Calculated properties

When ReSTe [F-43m, No. 216] ((001)-plane biaxial strain: +0.75%) is calculated with SevenNet-0 (machine-learned potential), the cell volume per atom is 22.9 Å³ per atom. Measurements on unstrained ReSTe (F-43m) find a volume of 21.11 Å³/atom (296 K, diffraction). We ran PET-OMat-S (machine-learned potential) on Te3MoO12 [R-3, No. 148] ((0001)-plane biaxial strain: -0.5%) and found that its cell volume per atom is 12.6 Å³ per atom. We ran PBE on MgCd2ZnTe4 [Cm, No. 8] (-0.5% [001] uniaxial strain) and found that its electron effective mass is 0.09 m0. We ran r2SCAN on MgAl3B8 [Pmmm, No. 47] ((001)-plane biaxial strain: +3.6%) and found that its cell volume per atom is 9.2 Å³ per atom.